Computed values

Within HSE06, the (010) surface of MgZn2O3 (Cc) (4.8 Å film) is found to have a computed min. direct gap of 3.434 eV. In the lab, MgZn2O3 (alloy, P63mc) shows a band gap of 3.99 eV (film, optical transmission).
Within PBEsol, Ti6In2N (P-3m1) is found to have an average volume per atom of 15.8 Å³/atom.
Within SevenNet-l3i5 (machine-learned potential), neutral O_i in Na2YAgI6 (R3) (30-atom cell, from the pure elements) is found to have a formation energy E_f of -0.71 eV.
Within r2SCAN+rVV10, the Co5NiAl6 (100) surface (P2/m) (18.0 Å film) is found to have a work function Φ of 4.97 eV.
The (100) surface of Ag2In2Sn (P4/mbm) (8.2 Å film) was studied in r²SCAN, where its work function Φ equals 4.30 eV.
Bi substituting for S in CsGdS2 (P63/mmc) (1 in 16) was studied in HSE06, where its computed electronic gap between occupied and empty levels equals 0.000 eV and its maximum local spin moment equals 6.864 Bohr magnetons.
An ultrathin sheet of TaSe2H (R3m) (1 layer) was studied in HSE06+D3, where its valence band maximum below the vacuum level equals 6.64 eV.
Within HSE06, CsCuBi2S4 (Cmcm) is found to have a formation enthalpy of -0.59 eV/atom.
A neutral Ir vacancy (next to 10 Ir and 2 Ta) in TaIr7 (Fm-3m) (32-atom cell) was studied in LDA, where its N(E) within ~0.4 eV of EF equals 0.813 states/eV per atom.
The (100) surface of La2NBi (P4/nmm) (11.9 Å film) was studied in PBEsol, where its work function Φ equals 2.93 eV.
Within HSE06, Y2IrIn (P4/mmm) is found to have a N(E) within ~0.4 eV of EF of 0.447 states/eV per atom.
Al_Pt (site 4 of 7) in MnCo3Pt7Ni5 (Imm2) (14.3% Al) was studied in PBEsol, where its N(E) within ~0.4 eV of EF equals 1.240 states/eV per atom, its spin polarisation in the vicinity of the Fermi level equals -34.05 %, its M_tot per cell equals 11.72 Bohr magnetons and its maximum local spin moment equals 2.827 Bohr magnetons.